When ordered Sn0.125Ge0.125Si0.75 (R3m) (+3.6% biaxial strain in the (0001) plane, other dimensions held) is calculated with GGA-PBEsol (remark: doubtful: the gap is so narrow that the bands may be crossed or inverted), the calculated E_g (direct) is 0.295 eV.
We ran HSE06@PBE on Ca2ZnO3 (Immm) (+3.6% biaxial strain in the (001) plane) and found that its calculated E_g (direct) is 3.817 eV.
As measured, AlN (P63mc) at ambient pressure has a band gap of 6.02 eV (298 K, direct). When wurtzite AlN (P6_3mc) (at 10 GPa) is calculated with GW (G0W0 from PBE), the calculated E_g (direct) is 6.231 eV.
We ran PBE0 on delafossite CuInO2 (R-3m) (+1.5% biaxial strain in the (0001) plane) and found that its calculated E_g (direct) is 3.094 eV.
In experiments on unstrained BaTiO3 (P4mm), the smallest direct gap is 3.05 eV (298 K, optical absorption). We ran rSCAN on rhombohedral BaTiO3 (-4.5% uniaxial strain along [0001]) and found that its calculated E_g (direct) is 2.570 eV.
When InGa7Te3Se5 (P3m1) (+1.12% shear strain between [11-20] and [0001]) is calculated with DFT-LDA, the calculated E_g (direct) is 0.196 eV.
We ran PBE+D3 on Li2S (Pn-3m) and found that its calculated E_g (direct) is 3.168 eV.
In experiments on Mg0.5Zn0.5O (alloy, P63mc), the band gap is 4.5 eV (film). When ordered Mg0.5Zn0.5O (I-42d) (+1% biaxial strain in the (100) plane, other dimensions held) is calculated with r²SCAN, the calculated E_g (direct) is 2.499 eV.
In the lab, Bi2S3 (Pnma) shows a smallest direct gap of 1.7 eV (electrodeposited film). We ran vdW-DF-cx on Bi2S3 (R-3m) (-0.75% biaxial strain in the (0001) plane) and found that its calculated E_g (direct) is 0.732 eV.
We ran HSE on In5AlAs4P2 (Pmm2) and found that its calculated E_g (direct) is 0.988 eV.
When InGaAl2Sb4 (Cm) is calculated with HSE06@PBE, the calculated E_g (direct) is 1.104 eV.
When InGaAlSb3 (Imm2) (+1.5% shear strain between [010] and [100]) is calculated with HSE06@PBE, the calculated E_g (direct) is 0.840 eV.